Crystal	Symmetry	System	lab value	Functional	Remark	Result
SnSi₂CGe₂	Imm2, orthorhombic	+2.4% biaxial strain in the (010) plane, other dimensions held	-	DFT (PBE)	-	density of states within about 0.2 eV of the Fermi level 0.023 states/eV per atom; energy relative to the unstrained cell 13.37 meV/atom; mean in-plane stress, positive in tension 4.393 GPa
nantokite (copper monochloride)	-	-1.5% biaxial strain in the (110) plane	unstrained CuCl (F-43m): volume = 19.90 Å³/atom (diffraction)	PBE+D3(BJ)	-	volume 19.0 Å³ per atom
LiMnSnO₄	Pmc2₁, orthorhombic	spins alternating (001) planes	-	DFT (PBEsol)	-	net magnetic moment 0.00 μB per atom
NiAg	P6̄m2, hexagonal	-	-	TPSS	-	mean Fermi velocity 3.268 10⁵ m/s; largest spin moment on one atom 0.317 μB
GaBAsSb	R3m	-	-	DFT (PBEsol)	-	volume 20.4 Å³ per atom
epsilon-trinickel nitride	-	-1% biaxial strain in the (0001) plane	unstrained Ni3N (P6322): a = 4.622, c = 4.306 Å; unstrained Ni3N (hexagonal, P6322): density = 7.66 g/cm³	DFT (PBE)	-	lattice constant a 4.562 Å; lattice constant c 4.355 Å; density 8.041 g/cm³; mean distance to the nearest neighbour 1.877 Å; shortest distance from N to its first shell of neighbours 1.877 Å; longest distance from N to its first shell of neighbours 1.877 Å
ordered In₀.₅Ga₀.₅Se	P3m1, trigonal	-	-	PET-OMat-S+D3(BJ) (machine-learned potential)	-	formation energy -0.50 eV per atom
ordered Ga₀.₂₅Al₀.₇₅N	Pm, monoclinic	+2.4% shear strain between [100] and [010]	Ga0.25Al0.75N (alloy, wurtzite, P63mc): band gap = 5.25 eV (film, 300 K, deep-UV photoluminescence)	DFT (r2SCAN)	-	calculated band gap 4.07 eV
ZrSSe	-	sheet, -1.5% biaxial strain in its plane	-	DFT (r2SCAN)	-	hole mass (harmonic mean over directions) 0.225 m_e; energy relative to the unstrained cell 5.550 meV/atom; mean in-plane stress, positive in tension -1.460 N/m
LaFe4P12	Im-3	+2.25% biaxial strain in the (001) plane, other dimensions held	-	r2SCAN+rVV10	doubtful	density of states within about 0.4 eV of the Fermi level 0.302 states/eV per atom
LaSc₂RuO₆	R3, rhombohedral	-	-	vdW-DF-cx	-	calculated band gap 0.00 eV
β-quartz silicon(IV) oxide	-	-3.6% uniaxial strain along [1-100]	unstrained SiO2 (phase not stated): band gap = 8.8 eV	GLLB-SC	-	calculated band gap 9.63 eV
copper iron tin sulphide (Cu₂FeSnS₄)	Fmm2, orthorhombic	-	-	DFT-LDA	-	longest distance from Cu to its first shell of neighbours 2.249 Å
BeZnO2	P3m1	-1.5% biaxial strain in the (0001) plane	-	GW (G₀W₀@PBE)	-	calculated band gap 3.97 eV
ZrHfO4	C2	-	-	DFT-LDA	-	calculated smallest direct gap 4.585 eV
CoV₂Se₄	C2/m, monoclinic	+1% uniaxial strain along [100]	-	DFT (r2SCAN)	-	longest distance from Co to its first shell of neighbours 2.465 Å; mean transverse strain -0.201 %